First-principles data

rev-vdW-DF2 gives AlOCl (Pmmn) a formation enthalpy of -2.55 eV/atom. As measured, AlOCl (Pmmn) has a formation enthalpy of -794.8 kJ/mol (powder, 298 K, solution calorimetry).
an optimally tuned hybrid with spin-orbit coupling predicts that Sr2Si5N8 (Pmn21) (on the r2SCAN structure) has a calculated Eg^dir of 5.18 eV. As measured, it has an optical gap of 4.4 eV (approximate, reflection spectrum).
vdW-DF-cx gives NaInO2 (sodium indate) (R-3m) a calculated Eg^dir of 2.15 eV. Experimentally, NaInO2 (R-3m) has a band gap of 3.9 eV (powder).
LAK predicts that rhombohedral Sb (R-3m) (remark: it relaxed far from the starting structure) has a length of lattice vector a of 4.351 Å and a c of 13.716 Å. In the lab, it shows a = 4.308 Å (rhombohedral, hexagonal axes).
r²SCAN+U+rVV10 predicts that MoF5 (molybdenum pentafluoride) (C2/m) has a spin moment at the Mo site of 0.49 μB.
PBEsol predicts that half-Heusler TiPtSn has a length of lattice vector a of 6.155 Å. In experiments on TiPtSn (F-43m), a = 6.16 Å (diffraction).
evGW0 predicts that antifluorite Na2Se (Fm-3m) (on the r2SCAN+rVV10 structure) has a calculated Eg^dir of 4.49 eV.
r²SCAN+D3 predicts that bismutocolumbite (bismuth niobate) has a formation enthalpy of -2.32 eV/atom.
HSE06 gives YSAG (yttrium scandium aluminum garnet) (on the r2SCAN structure) a calculated Eg^dir of 6.11 eV. Experiment gives it a band gap of 6.0 eV (garnet, 298 K).
RPBE predicts that EuIr2Si2 (I4/mmm) has a formation enthalpy of -0.94 eV/atom.
HSE06 with spin-orbit coupling gives Ga4SnS7 (Pc) (on the r2SCAN structure) a calculated band-gap energy of 3.24 eV. As measured, it has a band gap of 3.1 eV (monoclinic).
revPBE predicts that farringtonite Mg3(PO4)2 (P21/c) has a V/N of 13.1 Å³/atom. As measured, Mg3(PO4)2 (P21/c) has a volume of 10.99 Å³/atom (diffraction).
r²SCANh predicts that cubic nickel(II) oxide (remark: without LO-TO splitting) has a highest optical phonon frequency at Γ of 395 cm-1. As measured, it has a highest zone-centre phonon of 399 cm⁻¹ (at room temperature, by infrared reflectivity, on a single crystal).
r²SCAN-L gives orthorhombic silicon phosphide (Cmc21) a calculated band-gap energy of 1.60 eV. When it is measured, the band gap is 1.71 eV.
r²SCAN0 gives Sr3Cu2Sc2O5S2 (I4/mmm) (on the r2SCAN structure) a calculated Eg^dir of 4.16 eV. In the lab, it shows an optical gap of 3.1 eV (polycrystal, direct, bulk sample).
HISS predicts that chalcopyrite ZnSnAs2 (I-42d) (on the r2SCAN+rVV10 structure) has a calculated band-gap energy of 1.09 eV. Experiment gives ZnSnAs2 (I-42d) a band gap of 0.7 eV (polycrystal, thermal gap from Arrhenius slope of high-temperature conductivity).
PBEsol predicts that CsH2PO4 (P21/m) has a calculated band-gap energy of 5.29 eV.
LDA gives Cu2SnS3 (dicopper tin trisulfide) (Cc) a formation enthalpy of -0.38 eV/atom. Experimentally, Cu2SnS3 (Cc) has a formation enthalpy of -263.8 kJ/mol (powder, measured enthalpy of 2CuS + SnS reaction).
PET-MAD (a learned potential that was trained on r²SCAN), at its own relaxed structure and not DFT's predicts that GaF3 (R-3c) has a formation enthalpy of -2.91 eV/atom. Experimentally, it has a formation enthalpy of -1163 kJ/mol, or -3.0134 eV/atom (hexagonal).
r2SCAN predicts that vulcanite CuTe (Pmmn) has a V/N of 24.1 Å³/atom. As measured, it has a volume of 22.45 Å³/atom (diffraction).
r²SCAN+D4 gives alpha-iron(III) oxide (R-3c) a c33 of 314 GPa, a c44 of 82.8 GPa and a c66 of 92.7 GPa. When it is measured, the C33 is 299.2 GPa (single crystal, 298 K, ultrasonic), the C44 is 85 GPa (hematite, single crystal, 298 K, sample quality questionable) and the C66 is 93.5 GPa (hematite, single crystal).
r2SCAN gives Na3WO4Cl (P4/nmm) a formation enthalpy of -2.28 eV/atom.
revPBE predicts that YAu2 (I4/mmm) has a formation enthalpy of -0.87 eV/atom. In experiments on YAu2 (I4/mmm), the formation enthalpy is -253.8 kJ/mol (high-temperature direct synthesis calorimetry).
PBE+D3 gives Eu (europium) (Im-3m) a length of lattice vector a of 4.271 Å.